Computed values

formula & space group & system & method & formation energy [eV/atom] & measured \\
\hline
Hf4CoAg & F-43m & - & r2SCAN meta-GGA & -0.12 & - \\
NbFeB & P-62m, hexagonal & - & r2SCAN meta-GGA & -0.51 & - \\
NaCo(SO4)2 & C2/m & no spin & r2SCAN+rVV10 & -1.57 & - \\
orthorhombic LaScO3 & - & - & r2SCAN meta-GGA & -3.83 & - \\
roquesite (CuInS2) & - & - & r2SCAN+rVV10 & -0.63 & formation enthalpy -222 kJ/mol (give or take 0.034, from 902 to 1,110 K, by Knudsen-cell mass spectrometry) \\
CrTa2S6 & P-31m & - & r2SCAN meta-GGA & -1.02 & - \\
Zr4Ir & I4/m, tetragonal & - & r2SCAN meta-GGA & -0.40 & - \\
MgIn2O4 & Imma, orthorhombic & - & r2SCAN meta-GGA & -2.14 & - \\